Computed values

* Co5Al in P4/mmm, no. 123: DFT-HSE06 (remark: doubtful) formation energy -0.32 eV per atom
* CoNiGe2 in P2_1/m, no. 11: DFT-PBEsol density of states within about 0.2 eV of the Fermi level 0.559 states/eV per atom
* Lu2Ni8ZnAu in P-4m2, on the lattice of Sc2Ni8ZnAu: DFT-r2SCAN calculated band gap 0.00 eV
* cubic perovskite BaNbO3 in Pm-3m: MS-B86bl density of states within about 0.2 eV of the Fermi level 0.252 states/eV per atom
* AlBiSe in Cmc2_1, no. 36: PET-OMat-S (machine-learned potential) formation energy -0.38 eV per atom
* TiWPtCu in Pm, no. 6: DFT-r2SCAN density 13.79 g/cm³, mean distance to the nearest neighbour 2.634 Å, lattice constant a 5.772 Å, lattice constant b 3.410 Å, lattice constant c 5.999 Å, β of the conventional cell 90.28 °
* Pb2CdS2Se in C2, no. 5: DFT-PBEsol hole mass (harmonic mean over directions) 0.236 m_e, highest zone-centre vibration of the computed cell 222.1 cm⁻¹, energy relative to the Imm2 order 1.530 meV/atom
* In4GaSb5 in I-4, no. 82: PET-OMat-S (machine-learned potential) shear modulus (Hill average) 18.59 GPa, Young's modulus (Hill average) 47.91 GPa, elastic constant C11 58.01 GPa, elastic constant C12 25.03 GPa, elastic constant C13 30.01 GPa, elastic constant C33 53.82 GPa
* Gd2MoO6 in I-42m, at 16 GPa: M06-SX calculated band gap 5.08 eV [expt.: Gd2MoO6 (C2/c) at ambient pressure: band gap = 3.28 eV (powder, absorption edge from reflection spectrum)]
* HfMo2TiO8 in P2/m, no. 10: DFT (LDA) net magnetic moment 0.32 μB per atom
* Ni3Co4Pt3 in P3m1: DFT-PBEsol density 13.60 g/cm³, mean distance to the nearest neighbour 2.495 Å, lattice constant a 2.616 Å, lattice constant c 20.53 Å, mean distance from the Ni site to its 12 nearest neighbours 2.543 Å
* BaCdO2 in P4/nmm, no. 129: DFT-HSE06 calculated smallest direct gap 3.073 eV, median energy of the optical transitions 8.346 eV
* VCu6In in P4/mmm, no. 123, at the lattice parameters of VPd6In: MACE-MPA-0 (machine-learned potential) shear modulus (Hill average) 24.30 GPa, Young's modulus (Hill average) 61.70 GPa, elastic constant C11 71.65 GPa, elastic constant C12 38.82 GPa, elastic constant C13 33.22 GPa, elastic constant C33 54.17 GPa
* Mn4GaC2As in P-6m2, no. 187, FM state: RPA@PBEsol (remark: doubtful: it includes the strain energy of another functional's geometry) formation energy -0.10 eV per atom
* Ge3Si2C in P3m1, no. 156, P = 4 GPa: DFT-HSE06 density of states within about 0.4 eV of the Fermi level 0.062 states/eV per atom
* CrAsSiO in Pmmn, spins 90° spiral: DFT-PBEsol density of states within about 0.4 eV of the Fermi level 0.310 states/eV per atom, largest spin moment on one atom 3.338 μB, energy relative to the parallel start -49.96 meV per Cr atom
* Mo2Re2S3Te5 in P3m1, no. 156: r²SCAN+rVV10 (remark: doubtful) volume 22.6 Å³ per atom
* PdCo2PtGe2 in Amm2, no. 38, P = 4.5 GPa: optB86b-vdW net magnetic moment 0.00 μB per atom
* HfMn3Ga8 in P3m1, no. 156: DFT-r2SCAN reflectance at 589 nm 66.19 %, refractive index at 589 nm 3.568, extinction coefficient at 589 nm 4.620, refractive index at 193 nm 0.826, extinction coefficient at 193 nm 2.674
* BaPtPb3 in I4mm, no. 107: vdW-DF-C09 (remark: doubtful) density of states within about 0.2 eV of the Fermi level 0.367 states/eV per atom
* CrP in I41md, on the lattice of VP: DFT-PBEsol density of states within about 0.2 eV of the Fermi level 0.911 states/eV per atom, mean Fermi velocity 2.206 10⁵ m/s, largest spin moment on one atom 0.495 μB
* TiNi3Si2 in C2/m, no. 12, at the lattice parameters of ZrNi3Si2: DFT-HSE06 density of states within about 0.4 eV of the Fermi level 0.429 states/eV per atom
* AgInSe2 in R-3m, no. 166: MACE-MPA-0 (machine-learned potential) volume 23.1 Å³ per atom [expt.: AgInSe2 (I-42d): volume = 27.00 Å³/atom (diffraction)]
* Mn5AlSi4 in P4/mmm: OFR2 (remark: doubtful) spin polarisation near the Fermi level -18.62 %
* NbRu8 in I4/mmm, no. 139: PET-OMat-S (machine-learned potential) (remark: without LO-TO splitting) highest zone-center phonon frequency 218 cm⁻¹
* C9H11NO3 in P1: rVV10 calculated smallest direct gap 3.420 eV
* hexagonal GeSb4Te7 in P-3m1, no. 164: B1WC calculated band gap 0.78 eV [expt.: GeSb4Te7 (amorphous): optical gap = 0.5 eV (film, optical transmission)]
* Ga8Se5S3 in P3m1, no. 156: evGW0@PBEsol calculated band gap 2.21 eV
* Ag4InBi in F-43m, no. 216: DFT-HSE06 bulk modulus 69 GPa
* Ru2O2BrF3 in C2, no. 5: rev-vdW-DF2 volume 15.3 Å³ per atom
* Sr2GeTe4 in P21/m: DFT-r2SCAN mean distance from the Sr site to its 6 nearest neighbours 3.413 Å
* Sb4Te3 in R-3m, no. 166: DFT-HSE06 volume 32.4 Å³ per atom